Within r2SCANh, MgTa₂O₆ (magnesium ditantalate) (P4₂/mnm, No. 136) is found to have a static relative permittivity of 30.3. In the lab, it shows a static permittivity of 28 (powder, microwave dielectric measurement).
Ca₄GdO(BO₃)₃ (gadolinium calcium oxoborate) (Cm, No. 8) was studied in r2SCAN+rVV10, with HSE06's ε∞, where its static relative permittivity equals 10.0. In the lab, Ca4GdO(BO3)3 (Cm) shows a static permittivity of 13.3 (along b, capacitance at 100 kHz).
langasite-type catangasite was studied in r2SCAN+rVV10, where its static relative permittivity equals 24.1. Experimentally, Ca3Ga3TaSi2O14 (P321) has a static permittivity of 17.2 (langasite type, single crystal, along a, 290 K).
Within HSE06+D3, SrGa2S4 (Fddd) is found to have a static relative permittivity of 8.3. In experiments on SrGa2S4 (Fddd), the static permittivity is 14 (orthorhombic).
KTA (KTA) was studied in RPBE, where its static relative permittivity equals 17.9. In experiments on it, the static permittivity is 18.
Within LDA, wolframite-type magnesium molybdate is found to have a static relative permittivity of 14.5. Measurements on MgMoO4 (C2/m) find a static permittivity of 7.07 (ceramic, at microwave frequency).
spinel CoCr2O4 (Fd-3m) was studied in PBE+U, where its static relative permittivity equals 11.0.
CdCl2-type nickel dichloride was studied in BLYP (remark: it relaxed far from the starting structure), where its static relative permittivity equals 4.2.
CoTa₂O₆ (cobalt(II) tantalate) (P4₂/mnm, No. 136) was studied in PBE+U, where its static relative permittivity equals 35.2. In experiments on it, the static permittivity is 29 (microwave dielectric measurement).
fluorite-type strontium difluoride was studied in PBE0, where its static relative permittivity equals 7.1. Measurements on it find a static permittivity of 6.5 (fluorite, 298 K).
Within HSE06, Ag₆Mo₁₀O₃₃ (P-1, No. 2) (remark: it relaxed far from the starting structure) is found to have a static relative permittivity of 16.1. When it is measured, the static permittivity is 14 (ceramic, microwave frequency, sintered at 500 °C).
Within RPBE, zircon (ZrSiO₄) is found to have a static relative permittivity of 14.6. In experiments on it, the static permittivity is 12 (zircon, ceramic, approximate value).
orthorhombic perovskite neodymium scandium oxide was studied in revPBE, where its static relative permittivity equals 29.7. Experiment gives it a static permittivity of 27 (perovskite, polycrystal).
trirutile zinc tantalate was studied in B3LYP, where its static relative permittivity equals 43.4. In experiments on ZnTa2O6 (Pbcn), the static permittivity is 38 (ceramic, at microwave frequency).
geikielite (magnesium metatitanate) (R-3, No. 148) was studied in r2SCAN+rVV10, where its static relative permittivity equals 17.6. Experimentally, it has a static permittivity of 17.
scheelite-type PbWO4 (I41/a) was studied in PBEsol, where its static relative permittivity equals 22.8. When it is measured, the static permittivity is 21.4 (ceramic, microwave frequency).
Within revPBE, Ba(N3)2 (P21/m) is found to have a static relative permittivity of 9.7. Measurements on Ba(N3)2 (P21/m) find a static permittivity of 7.7.
sanmartinite (zinc tungsten oxide) was studied in HSE06, where its static relative permittivity equals 18.4. In the lab, it shows a static permittivity of 15 (microwave permittivity).
Within r2SCAN+D3, with HSE06's ε∞, trinickel diborate kotoite (remark: D3 may have made this false) is found to have a static relative permittivity of 7.1.
Within revPBE+D3, tetragonal spinel lithium zinc niobate (P4₃22, No. 95) is found to have a static relative permittivity of 17.1. Measurements on it find a static permittivity of 14.6 (powder, microwave resonance at 8.7 GHz).
Within r2SCAN+D3, with HSE06's ε∞, MnWO4 (P2/c) (remark: D3 may have made this false) is found to have a static relative permittivity of 15.2. In the lab, MnWO4 (P2/c) shows a static permittivity of 14.3 (298 K, component 22, at 5 to 500 kHz).
Within HSE06+D3, 1:2 ordered perovskite barium magnesium tantalum oxide is found to have a static relative permittivity of 24.9. Measurements on it find a static permittivity of 24.6 (hexagonal perovskite).
Within revPBE+D3, orthorhombic lanthanum gallium oxide is found to have a static relative permittivity of 27.2. In the lab, it shows a static permittivity of 25 (single crystal).
Within revPBE, low-barium disilicate is found to have a static relative permittivity of 9.7. In experiments on it, the static permittivity is 6.7 (polycrystal, 92% dense, Hakki-Coleman resonator).
Within r2SCAN+D3, B1 lithium hydride is found to have a static relative permittivity of 12.5. In experiments on it, the static permittivity is 12.9 (table mostly at 300 K).
Within PBE+D3, double perovskite Ca₂AlNbO₆ is found to have a static relative permittivity of 24.4. As measured, Ca2AlNbO6 (P21/c) has a static permittivity of 27 (ceramic, at 7.02 GHz).
Within r2SCAN, rhombohedral perovskite praseodymium orthoaluminate is found to have a static relative permittivity of 23.6. Experimentally, it has a static permittivity of 23.2 (at microwave frequency).
Within revPBE+D3, double perovskite Ba2MgWO6 (Fm-3m) is found to have a static relative permittivity of 22.0. Experimentally, Ba2MgWO6 (Fm-3m) has a static permittivity of 19 (complex perovskite, at microwave frequency).
Bi₂Mo₃O₁₂ (dibismuth trimolybdenum dodecaoxide) (P2₁/c, No. 14) was studied in r2SCAN+D4, where its static relative permittivity equals 25.4. In the lab, it shows a static permittivity of 19 (ceramic, at microwave frequency).
Within PBEsol, ZnCr₂O₄ (zinc chromite) (Fd-3m, No. 227) is found to have a static relative permittivity of 11.4.
Within r2SCAN, with HSE06's ε∞, CoGa2O4 (Imma) is found to have a static relative permittivity of 10.4. When CoGa2O4 (spinel, Fd-3m) is measured, the static permittivity is 9.2.
Within r2SCAN0, hexagonal perovskite Ba₅Nb₄O₁₅ is found to have a static relative permittivity of 64.8. In experiments on it, the static permittivity is 39 (ceramic, at 4.7 GHz).